Computed values

With r2SCAN, we obtain for orthorhombic Ti₈FeGa₂ [Immm] a volume of 16.1 Å³/atom.
Calculations on La4Bi2AsS [Imma] with r2SCAN+rVV10 yield a volume of 31.6 Å³/atom.
Calculations on tetragonal PtAgAuZn [P4mm] with r2SCAN yield a volume of 15.8 Å³/atom.
With r2SCAN, we obtain for tetragonal NbNi₁₂Sn₃ [P4/mmm] a volume of 12.4 Å³/atom.
Experimentally, RbCuCl3 (Pbcn) has a volume of 25.63 Å³/atom (diffraction). Calculations on orthorhombic RbCuCl₃ [Pbcn] with r2SCAN+rVV10 yield a volume of 24.7 Å³/atom.
With r2SCAN, we obtain for orthorhombic CaLa₃Ir₂ [Ibam] a volume of 30.0 Å³/atom.
Calculations on orthorhombic K₃Hg₄ [Immm] with r2SCAN yield a volume of 36.5 Å³/atom.
Calculations on triclinic C₁₄H₁₄CuN₂O₆ [P1̄] with r2SCAN+rVV10 yield a volume of 9.8 Å³/atom.
With r2SCAN, we obtain for orthorhombic Ni₃Zn [Cmmm] a volume of 11.0 Å³/atom.
In experiments on Na3InSb2 (P21/c), the volume is 28.38 Å³/atom (diffraction). With r2SCAN+rVV10, we obtain for monoclinic Na₃InSb₂ [P2₁/c] a volume of 28.1 Å³/atom.
Measurements on KNiPO4 (Pna21) find a volume of 14.12 Å³/atom (diffraction). With r2SCAN+U, we obtain for rhombohedral KNiPO₄ [R3̄] a volume of 13.5 Å³/atom.
Calculations on hexagonal La₃Ni₂PtZn₃ [P6̄2m] with r2SCAN yield a volume of 20.4 Å³/atom.
Calculations on Co5Ge [Cmmm] with r2SCAN yield a volume of 11.3 Å³/atom.
Calculations on triclinic C₁₃H₆F₄I₂N₂S [P1̄] with r2SCAN+rVV10 yield a volume of 13.6 Å³/atom.
With r2SCAN+U, we obtain for triclinic La₄MgMo₂O₁₂ [P1̄] a volume of 13.6 Å³/atom.
With r2SCAN, we obtain for tetragonal MgPtIn₅ [P4/mmm] a volume of 23.2 Å³/atom.
Calculations on cubic PdCuZnGa [F4̄3m] with r2SCAN yield a volume of 13.6 Å³/atom.
Experiment gives AgNpO2(SeO3) (P21/c) a volume of 14.72 Å³/atom (193 K, diffraction). Calculations on AgNpO2(SeO3) [P21/c] with r2SCAN yield a volume of 14.9 Å³/atom.
With r2SCAN, we obtain for tetragonal Fe₂RhCu [P4/mmm] a volume of 12.5 Å³/atom.
Calculations on orthorhombic CsRbCuF₄ [Cmcm] with r2SCAN yield a volume of 18.0 Å³/atom.
Calculations on trigonal Mn₂CrTe₆ [P3̄1m] with r2SCAN+rVV10 yield a volume of 26.4 Å³/atom.
Calculations on orthorhombic ordered Ge₀.₇₅Si₀.₂₅Te [Pmn2₁] with r2SCAN+rVV10 yield a volume of 26.2 Å³/atom.
Calculations on monoclinic Na₂Nb₃F₉ [C2/m] with r2SCAN yield a volume of 14.8 Å³/atom.
With r2SCAN+U+rVV10, we obtain for monoclinic MnAlCl₆ [C2] a volume of 22.7 Å³/atom.
Calculations on tetragonal Er₂Mg₂Ru [I4/mmm] with r2SCAN yield a volume of 23.1 Å³/atom.
With r2SCAN+U, we obtain for monoclinic KV₃O₇ [C2/m] a volume of 13.0 Å³/atom.
Calculations on rhombohedral CsIr(PO₄)₂ [R3̄] with r2SCAN yield a volume of 15.4 Å³/atom.
Calculations on monoclinic NaOsAsO₆ [C2] with r2SCAN yield a volume of 12.4 Å³/atom.
With r2SCAN, we obtain for Li4SBr2 [P4122] a volume of 21.8 Å³/atom.
With r2SCAN, we obtain for orthorhombic Sc₂Pt₂In [Immm] a volume of 19.3 Å³/atom.
With r2SCAN, we obtain for Sr2Pd2Ga [C2/c] a volume of 24.0 Å³/atom.
Calculations on monoclinic ZnTi₂Sn₂O₇ [C2/c] with r2SCAN+rVV10 yield a volume of 15.7 Å³/atom.